Computed values

| compound | symmetry | case | experiment | theory | remark | calculated minimum vertical band gap [eV] |
|---|---|---|---|---|---|---|
| ordered Hf0.25Ti0.75O2 | P-4m2 | - | - | GW (G₀W₀@PBEsol) | - | 3.897 |
| ordered Si0.5Ge2.5N4 | Pm | under biaxial strain of +1.5% in the (010) plane, other dimensions fixed | - | PBEsol | - | 1.987 |
| scrutinyite-type O2Sn | - | - | O2Sn (Pbcn): band gap = 3.74 eV (film, optical transmission) | HSEsol | - | 2.922 |
| F3Lu | P-3m1 | - | - | GW (G₀W₀@PBE) | doubtful: a single step from semilocal orbitals may not be sound here | 7.547 |
| Zn3InScO6 | R3m | - | - | PBEsol | - | 1.294 |
| AlF4K | I-4m2 | shear strain of +3% between the [100] and [001] directions | - | PBEsol | - | 6.396 |
| ordered W0.5Mo0.5SSe | P3m1 | - | W0.5Mo0.5SSe (alloy, P63/mmc): optical gap = 1.74 eV (nanostructure, UV-Vis absorbance) | LDA | - | 1.442 |
| ScTaO4 | Pc | at 3 GPa | - | vdW-DF-C09 | - | 3.315 |
| NbO5V | Cm | biaxially strained by -1.2% in the (001) plane | - | PBE | - | 2.006 |
| TiSi | F-43m | - | - | HSE06 | doubtful: the step to a band edge, which was taken from another method's bands, may not hold here | 0.699 |
| KSb2 | C2/m | on the lattice of RbSb2 | - | LDA | doubtful: the gap is so narrow that the bands may be crossed or inverted | 0.691 |
| YAlN2 | R-3m | - | - | WC | - | 2.023 |
| ordered In0.5Ga0.5P | P-4m2 | lattice parameters set to InAlP2 values | unstrained In0.5Ga0.5P (alloy, F-43m): band gap = 1.85 eV (direct) | MS2 | - | 1.440 |
| CuPt-ordered In0.5Ga0.5As | R3m | - | In0.5Ga0.5As (alloy, F-43m): band gap = 0.75 eV | PBE0 | - | 1.112 |
| ordered Al0.75In0.25N | P6_3mc | - | - | r²SCAN | - | 3.202 |
| wurtzite BrLi | P6_3mc | - | BrLi (NaCl structure, Fm-3m): band gap = 7.6 eV | GW (G₀W₀@PBE) | - | 7.347 |
| HfMoO5 | C2/m | uniaxial strain ε = -2.4% along [100] | - | HSE06@PBE | - | 3.761 |
| BaPbZr2O6 | Pmm2 | +1.5% biaxial strain in the (001) plane | - | HSE06@PBE | - | 4.777 |
| Cs2I6PbSn | P4/m | - | Cs2I6PbSn (alloy, Pnma): band gap = 1.35 eV (film, optical absorption onset) | HSEsol | - | 1.526 |
| GaAlN2 | R-3m | at 12 GPa | - | GW (G₀W₀@PBE) | - | 4.665 |
| Sc2Al3B3N8 | Pm | at 8 GPa | - | HSE06 | - | 3.498 |
| GaAl2PAs2 | P3m1 | - | - | WC | - | 1.284 |
| GeSb2Se4SnTe | Cm | - | - | r²SCAN | doubtful: the gap is so narrow that the bands may be crossed or inverted | 0.211 |
| Cs2F6HgTi | Fm-3m | external pressure of 3 GPa | - | HSE06 | - | 2.600 |
| Li2O6TaV | R3 | lattice parameters set to Li2TaNbO6 values | - | GW (G₀W₀@PBE) | - | 4.196 |
| SnSi4Ge5 | Cm | +0.75% uniaxial strain along [010] | - | PBEsol | - | 0.533 |
| CaGa4O7 | C2/c | biaxially strained by -1% in the (001) plane | - | HSE06@PBE | - | 4.252 |
| Rb5AgTe3 | P-62m | at 1 GPa | - | LDA | - | 0.995 |
| Bi4GeTe7 | P-3m1 | under biaxial strain of +3% in the (0001) plane, other dimensions fixed | unstrained Bi4GeTe7 (P-3m1): band gap = 0.21 eV (electrical resistivity) | LDA (VWN) | - | 0.321 |
| Ge2NaO6Y | P4/mmm | external pressure of 4 GPa | - | PBEsol | - | 2.183 |
| rock-salt NaBr | Fm-3m | +3% biaxial strain in the (001) plane | unstrained NaBr (Fm-3m): band gap = 7.7 eV (single crystal) | HSE06 | - | 5.281 |
| ordered In0.75Ga0.25Se | P3m1 | biaxially strained by -3% in the (0001) plane | - | HSE06@PBE | - | 1.568 |